Computed values

InGa3N3As (Cm)
functional: DFT (PBEsol)
ρ_calc: 5.552 g/cm³
average nearest-neighbour interatomic distance: 1.997 Å
a: 12.98 Å
lattice parameter b: 3.340 Å
lattice constant c: 6.713 Å
lattice angle β of the conventional cell: 115.0 °

(11-20) wurtzite BeSe surface, 3.7 Å film
functional: HSE03
valence band maximum below the vacuum level: 7.02 eV

GaAlLa2O6 (R-3, no. 148)
functional: DFT (PBE)
formation energy referenced to the R-3c phases of LaGaO3 and LaAlO3: 4.178 meV atom⁻¹

(11-20) Al2Ga2PdGe surface (R3m, no. 160), 6.4 Å film
functional: DFT (PBE)
remark: doubtful: it includes the strain energy of another functional's geometry
surface energy: 0.75 J/m^2

(001) gamma-AlLiO2 surface, 7.8 Å film
functional: DFT (PBEsol)
average nearest-neighbour interatomic distance: 1.755 Å
z_max − z_min of the slab's atomic positions: 6.429 Å
minimum nearest-neighbour distance: 1.669 Å

In2S3 (R-3c), (10-11) surface, 5.5 Å film
functional: PW91
valence band maximum below the vacuum level: 6.15 eV

(110) bcc Fe surface (Im-3m, no. 229), 16.0 Å film
functional: optB88-vdW
mean density of states in a window of roughly ±0.2 eV centred on EF: 1.050 states/eV per atom
spin polarisation of the electronic states near the Fermi level: 18.14 %
maximum local spin moment: 2.620 μ_B

W4Mo (C2/m)
functional: optB88-vdW
mean density of states in a window of roughly ±0.2 eV centred on EF: 0.502 states/eV per atom

WTaS4 (P-6m2, no. 187), niobium replacing tantalum, 1 in 4
functional: optB88-vdW
mean density of states in a window of roughly ±0.4 eV centred on EF: 0.344 states/eV per atom

Ti6CN5 (C2/m, no. 12)
functional: PET-OMat-S (machine-learned potential)
volume: 9.7 Å^3/atom

Mo2W2Se5Te3 (P3m1, no. 156), neutral molybdenum-on-tungsten antisite (next to 6 Se), 36-atom cell, from the pure elements
functional: vdW-DF-C09
remark: doubtful: it includes the strain energy of another functional's geometry
defect formation energy: -0.49 eV

(11-20) WZrC2 surface (P-6m2, no. 187), 4.6 Å film
functional: DFT (PBEsol)
workfunction: 3.86 eV

NbSiAs (P4/nmm, no. 129)
functional: DFT (PBEsol)
a: 3.475 Å
lattice constant c: 7.876 Å
ρ_calc: 6.840 g/cm³
average nearest-neighbour interatomic distance: 2.595 Å
minimum nearest-neighbour distance: 2.457 Å
measured: a = 3.491, c = 7.899 Å

CaF2, (111) slab, about 9 Å thick, with Cl for the outermost F
functional: HSE06 hybrid DFT
calculated lowest direct bandgap: 6.911 eV

Al5Ni2 (P63/mmc, no. 194), platinum replacing nickel (9-fold site), 1 in 8
functional: r2SCAN meta-GGA
a: 7.864 Å
lattice constant c: 7.417 Å
⟨d⟩ from the doped site to its 9 NNs: 2.537 Å
change in average atomic volume: 2.567 %

Li2Mg3As2Se (P4/mmm), P substituting for Se, 1 in 4
functional: PET-OMAD-S (machine-learned potential)
substitutional energy: 1.40 eV

Al2InN2As (I-4m2, no. 119)
functional: r2SCAN meta-GGA
mean density of states in a window of roughly ±0.4 eV centred on EF: 0.118 states/eV per atom

NiCo3Fe2O8 (R-3m, no. 166)
functional: DFT (PBE)
remark: doubtful
formation energy referenced to the Fd-3m phases of FeNi2O4 and FeCo2O4: -22.00 meV atom⁻¹

MgCaH4 (P21/m, no. 11)
functional: HSE06+D3(BJ)
calculated lowest direct bandgap: 4.196 eV

MoVS2Se2 (P3m1), neutral Se vacancy (next to 3 Mo), 24-atom cell
functional: DFT (PBE)
mean density of states in a window of roughly ±0.4 eV centred on EF: 0.367 states/eV per atom
spin polarisation of the electronic states near the Fermi level: -18.56 %
total magnetization of the cell: 3.264 μ_B
maximum local spin moment: 0.768 μ_B

ZnSn5O6 (Pm, no. 6), nanosheet, 1 layer
functional: DFT-LDA
effective mass of electrons: 1.41 m_0

Fe3MnN (R-3m, no. 166)
functional: DFT (PBEsol)
maximum local spin moment: 3.496 μ_B

(100) WP surface (I41md, no. 109), 4.8 Å film
functional: r2SCAN meta-GGA
workfunction: 4.93 eV

CsICl2 (R-3m, no. 166)
functional: HSE06@PBE
calculated lowest direct bandgap: 3.603 eV